First-principles data

* NbN [P63mc]: DFT (PBE) crystal density 6.751 g/cc, mean NN distance 1.978 angstrom, a 3.183 angstrom, cell parameter along the c axis 5.995 angstrom, shortest interatomic distance involving Nb 1.978 angstrom [measured: NbN (δ, cubic, Fm-3m): density 8.3 g/cm³]
* W3VS6Se2 [Imm2]: PBE+D3(BJ) crystal density 7.443 g/cc, mean NN distance 2.402 angstrom, a 3.185 angstrom, b-axis length 24.21 angstrom, cell parameter along the c axis 5.513 angstrom, average distance from the V site to its 6 nearest neighbors 2.357 angstrom
* SnSe2 [P42/mnm]: DFT (PBEsol) crystal density 5.585 g/cc, mean NN distance 2.668 angstrom, a 6.416 angstrom, cell parameter along the c axis 3.996 angstrom, average distance from the Se site to its 3 nearest neighbors 2.702 angstrom [measured: SnSe2 (trigonal, P-3m1): density 6.01 g/cm³]
* L10 NiFe [P4/mmm]: DFT (PBEsol) crystal density 8.812 g/cc, mean NN distance 2.476 angstrom, a 2.476 angstrom, cell parameter along the c axis 3.522 angstrom, average distance from the Ni site to its 12 nearest neighbors 2.481 angstrom [measured: a = 2.533, c = 3.582 Å (tetrataenite, tetraauricupride type, primitive tetragonal cell, Z=1); NiFe (tetrataenite, P4/mmm): density 8.28 g/cm³]
* TlGaTe2 [I4/mcm]: DFT (r2SCAN) crystal density 6.920 g/cc, mean NN distance 2.853 angstrom, a 8.590 angstrom, cell parameter along the c axis 6.886 angstrom, average distance from the Ga site to its 4 nearest neighbors 2.656 angstrom [measured: a = 8.429, c = 6.865 Å (diffraction)]
* Pb3ZrTi2S9 [P-3m1]: DFT (PBE) crystal density 5.118 g/cc, mean NN distance 2.518 angstrom, a 6.874 angstrom, cell parameter along the c axis 8.699 angstrom, average distance from the S site to its 2 nearest neighbors 2.464 angstrom
* InHF [F-43m]: DFT (PBE) crystal density 5.090 g/cc, mean NN distance 2.426 angstrom, a 5.603 angstrom, average distance from the In site to its 8 nearest neighbors 2.426 angstrom
* K6NbAsSe8 [R3]: DFT (r2SCAN) crystal density 3.348 g/cc, mean NN distance 2.717 angstrom, a 11.65 angstrom, cell parameter along the c axis 13.10 angstrom, average distance from the As site to its 4 nearest neighbors 2.344 angstrom
* Sc4GaN5 [R-3m]: DFT (PBEsol) crystal density 4.899 g/cc, mean NN distance 2.206 angstrom, a 3.143 angstrom, cell parameter along the c axis 38.00 angstrom, average distance from the Ga site to its 6 nearest neighbors 2.163 angstrom
* HfZr2TiS8 [P-4m2]: DFT (PBE) crystal density 4.574 g/cc, mean NN distance 2.517 angstrom, a 4.360 angstrom, cell parameter along the c axis 12.70 angstrom, average distance from the S site to its 2 nearest neighbors 2.517 angstrom
* CuSbPBr [P3m1]: PBE+D3(BJ) crystal density 5.709 g/cc, mean NN distance 2.586 angstrom, a 3.789 angstrom, cell parameter along the c axis 6.930 angstrom, average distance from the Br site to its 3 nearest neighbors 2.633 angstrom
* Na3Co3GeO8 [P2/m]: DFT (PBEsol) crystal density 4.931 g/cc, mean NN distance 1.991 angstrom, a 4.929 angstrom, b-axis length 5.736 angstrom, cell parameter along the c axis 5.590 angstrom, cell angle beta (conventional cell) 108.0 degrees